Calculated properties

When strontium hafnium zirconium oxide (Sr2HfZrO6) (Fm-3m, cubic) is calculated with r2SCAN, the hole effective mass (harmonic mean over directions) is 1.298 m0.
We ran PET-MAD-S 1.6 (machine-learned potential) on potassium strontium nitride (KSrN) (P42/mmc, tetragonal) and found that its formation enthalpy is 0.2 eV/atom.
We ran vdW-DF-cx on Ge6SiC5 (Cm, monoclinic) and found that its density of states N(E) averaged over approximately E_F ± 0.4 eV is 0.199 states/eV per atom.
When fluorite-type SnO2 is calculated with r2SCAN (remark: doubtful), the calculated VBM–CBM gap is 0.8 eV. In experiments on SnO2 (P42/mnm), the band gap is 3.6 eV (n-type).
When low quartz (SiO2) (+1.5% equibiaxial strain in (0001)) is calculated with PET-OMAD-S (machine-learned potential), the cell volume per atom is 13 A^3/atom. As measured, unstrained SiO2 (P3121) has a volume of 12.58 Å³/atom (diffraction).
When intermetallic WMo6 (Fmmm, orthorhombic) is calculated with PET-OMat-S (machine-learned potential), the formation enthalpy is 0.0 eV/atom.
We ran LDA on intermetallic PdNi (P-3m1, trigonal) and found that its density of states N(E) averaged over approximately E_F ± 0.2 eV is 2.063 states/eV per atom, its average Fermi velocity is 1.925 10⁵ m/s, its spin polarization ratio near the Fermi energy is -73.17 % and its maximum spin magnetic moment on a single atom is 0.802 μ_B.
When barium lead hafnium oxide (BaPbHf2O6) (P4/mmm, tetragonal) is calculated with PBE (remark: doubtful), the hole effective mass (harmonic mean over directions) is 0.567 m0.
When aluminum oxide (Al4O3) (P21/m, monoclinic) is calculated with PBE+D3(BJ), the density of states N(E) averaged over approximately E_F ± 0.4 eV is 0.115 states/eV per atom.
We ran LDA on AgAl3 (P4/mmm) (-1% biaxial strain in the (001) plane) (remark: doubtful) and found that its average Fermi velocity is 9.819 10⁵ m/s.
We ran MACE-MPA-0 (machine-learned potential) on NiO (R-3m) (+2.4% uniaxial strain along [0001]) and found that its elastic strain energy is 5.384 meV/atom and its applied uniaxial stress (σ > 0 for tension) is 7.756 GPa.
When ZrSi5N8 (Pm, monoclinic) is calculated with PBEsol, the hole effective mass (harmonic mean over directions) is 1.209 m0.
When GeSb2Se2Te2 (R3m, rhombohedral) is calculated with PW91, the cell volume per atom is 29 A^3/atom.
When Zr2CSe MAX phase (P63/mmc) is calculated with LDA (VWN), the density of states N(E) averaged over approximately E_F ± 0.2 eV is 0.204 states/eV per atom.
We ran PBE on C2Ge5Si5 (Pm, monoclinic) and found that its cell volume per atom is 18 A^3/atom.
We ran GW (G₀W₀@PBE) on 2H-SiC (wurtzite input cell) and found that its calculated VBM–CBM gap is 3.2 eV. Experimentally, it has a band gap of 3.33 eV (2H, indirect).
When orthorhombic TiNiSi (Pnma) is calculated with PBE, the formation enthalpy is -0.8 eV/atom.
We ran PBEsol on Sn4SiGe3 (Cm, monoclinic) (-1.5% equibiaxial strain in (001)) and found that its cell volume per atom is 28 A^3/atom.
When Cu3Au-type Pt3Sn is calculated with MACE-MPA-0 (machine-learned potential), the cell volume per atom is 17 A^3/atom. Experimentally, it has a volume of 16.00 Å³/atom (diffraction).
When Al2SeS (P-6m2, hexagonal) is calculated with LDA, the cell volume per atom is 22 A^3/atom.
When gallium aluminum antimonide (Ga3AlSb4) (Cm, monoclinic) (+2.4% equibiaxial strain in (001)) is calculated with PBEsol, the distance from antimony to the furthest atom in its first coordination sphere is 2.707 Å and the perpendicular strain ε_⊥ along the (001) normal is -1.775 %.
We ran PBE on cobalt hafnium silicide (Co2HfSi2) (I4/mmm, tetragonal) (-4.5% biaxial (001) strain at constant perpendicular cell length) and found that its mean NN distance is 2.305 Å, its shortest Hf–X distance (X in the first shell) is 2.768 Å and its distance from hafnium to the furthest atom in its first coordination sphere is 2.998 Å.
We ran PBE on cubic perovskite BaTiO3 (uniaxially strained by -2.4% along [110], zero transverse strain) and found that its mean NN distance is 2.152 Å, its shortest O–X distance (X in the first shell) is 1.989 Å and its distance from oxygen to the furthest atom in its first coordination sphere is 2.013 Å.
When intermetallic Co2Ag3Cu11 (P3m1, trigonal) (ε_[0001] = -1.6%, uniaxial) is calculated with LDA, the lattice parameter a is 2.592 Å, the c is 32.64 Å, the crystallographic density D_x is 9.973 g/cm^3, the mean NN distance is 2.485 Å, the shortest Cu–X distance (X in the first shell) is 2.437 Å and the distance from copper to the furthest atom in its first coordination sphere is 2.671 Å.
We ran LDA on a sheet of SnZnSeTe and found that its calculated VBM–CBM gap is 0.0 eV.
When GaLuO3 (R3c) is calculated with MACE-MPA-0+D3(BJ) (machine-learned potential), the modulus of rigidity (Hill average) is 68.45 GPa, the Young's modulus (Voigt–Reuss–Hill average) is 179.5 GPa, the single-crystal elastic constant C11 is 299.8 GPa, the single-crystal elastic constant C12 is 160.1 GPa, the single-crystal elastic constant C13 is 97.74 GPa and the single-crystal elastic constant C33 is 186.8 GPa.
We ran GW (G₀W₀@LDA) on NaCl-type KI and found that its calculated VBM–CBM gap is 6.0 eV. When KI (Fm-3m) is measured, the band gap is 6.3 eV (rocksalt, 80 K, direct, Γ15(3/2)-Γ1 interband threshold, optical absorption).
When strontium magnesium fluoride (SrMgF4) (Pmn21, orthorhombic) is calculated with PET-MAD-S 1.6 (machine-learned potential) (remark: without LO-TO splitting), the maximum zone-center phonon frequency (no LO-TO splitting) is 533 1/cm.
When a 2D sheet of SnBiSbTe4 (+3% in-plane uniaxial strain perpendicular to the shortest lattice vector) is calculated with PBE, the elastic strain energy is 4.577 meV/atom and the 2D uniaxial stress σ (positive in tension) is 2.041 N/m.
We ran PBEsol on BaZrGe2O7 (Imma, orthorhombic) and found that its cell volume per atom is 12 A^3/atom.
We ran PBE+D3(BJ) on WMoS4 (Pm) (+2.25% biaxial strain in the (001) plane) and found that its static k value is 13.
When Ga2AlAs3 (Imm2) (-2% biaxial strain in the (001) plane) is calculated with PBEsol, the cell volume per atom is 22 A^3/atom.